First-principles data

Compound, Space group, Case, lab value, Functional, Remark, Result
MgMnO2, P4/mmm, -, -, DFT (LDA), not the ground state, computed band gap 0.0 eV
tantalum monosulfide, P63/mmc, -, -, HSEsol, -, lowest optical phonon at the zone centre (negative if imaginary) 110.3 cm⁻¹
Ca2ThTe3S, Amm2, -, -, DFT-PBEsol, -, transverse speed of sound in a polycrystal 1.940 km/s; elastic Debye temperature 199.1 K
Y6Al5InO18, Cm, -, -, MACE-MPA-0 (machine-learned potential), -, highest zone-centre vibration of the computed cell 783.0 cm⁻¹; energy of mixing from YInO3 and YAlO3 in the P63cm structure -0.603 meV/atom
ordered In0.25Al0.75Sb, Pmm2, +0.8% uniaxial strain along [100], -, DFT-r2SCAN, -, static dielectric constant 13
TlCu2InCl6, R-3, at 2 GPa, -, vdW-DF-cx, doubtful: it relaxed to a cell whose proportions differ from the given one's by over 8%; without LO-TO splitting, highest zone-center phonon frequency 288 cm-1
ZnMoO4, P21/c, -1.5% biaxial strain in the (001) plane, unstrained ZnMoO4 (P-1): volume 14.27 Å³/atom (diffraction), DFT-PBEsol, -, volume 26 Å³/atom
Fr2NaAlF6, Fm-3m, -, -, DFT-HSE06, -, density 5.887 g/cm³; mean distance to the nearest neighbour 2.174 Å; lattice constant a 8.829 Å; mean distance from the Al site to its 6 nearest neighbours 1.841 Å
B4PAsSb2, Amm2, -, -, WC, doubtful: it includes the strain energy of another functional's geometry, formation energy 0.2 eV/atom
Ta3RuVN5, P3m1, -, -, DFT-HSE06, -, volume 10 Å³/atom
pentacopper silicide, Cmmm, -, -, DFT (LDA), -, volume 11 Å³/atom
LaCo2Ag, P4/mmm, -, -, DFT-PBEsol, -, net magnetic moment 0.3 μB/atom
KBC, P63/mmc, -, -, DFT-HSE06, -, volume 11 Å³/atom
ordered Hg0.4Zn0.6S, R3m, "+2% uniaxial strain along [11-20], other dimensions held", -, Stillinger-Weber (force field), -, "energy relative to the unstrained cell 3.510 meV/atom; uniaxial stress, positive in tension 2.585 GPa"
Y6Pd2LiHg3, I4mm, -, -, r2SCAN+SOC, -, volume 24 Å³/atom
strontium orthogermanate, P21/m, -, -, r2SCAN+rVV10, -, formation energy -2.7 eV/atom
TiCu4, I4/m, -, -, DFT-PBEsol, -, elastic constant C33 193.4 GPa; elastic constant C44 97.73 GPa; Poisson's ratio (Hill average) 0.343; longitudinal speed of sound in a polycrystal 5.391 km/s; transverse speed of sound in a polycrystal 2.638 km/s; elastic Debye temperature 383.8 K
Mg2EuAs2, P-3m1, -, -, DFT-HSE06, -, largest spin moment on one atom 6.969 μB
NdInOSe2, P4/nmm, at 1.5 GPa, -, DFT-PBEsol, -, change in volume -2.396 %
IrRhPt10, C2/m, -, -, LDA (VWN), -, density of states within about 0.4 eV of the Fermi level 1.519 states/eV per atom
fluorite-type lanthanum dihydride, Fm-3m, "+3% biaxial strain in the (110) plane, other dimensions held", -, DFT-PBEsol, -, electron-phonon coupling constant λ 0.202; electrons' mean free path at 300 K 9.789 nm
Ga4S4TeSe, Imm2, -, -, DFT-r2SCAN, -, shear modulus (Hill average) 22.30 GPa; Young's modulus (Hill average) 53.90 GPa; highest zone-centre vibration of the computed cell 390.9 cm⁻¹; energy of mixing from Ga2S2Te and Ga2S2Se in the I41md structure 1.587 meV/atom; Poisson's ratio (Hill average) 0.209; longitudinal speed of sound in a polycrystal 3.887 km/s
SnPbSeTe, Pmm2, -, -, DFT (LDA), -, volume 30 Å³/atom
PtNi4, I4/m, -3% uniaxial strain along [110], -, N12, -, density of states within about 0.2 eV of the Fermi level 1.512 states/eV per atom; spin polarisation near the Fermi level -73.87 %; largest spin moment on one atom 0.605 μB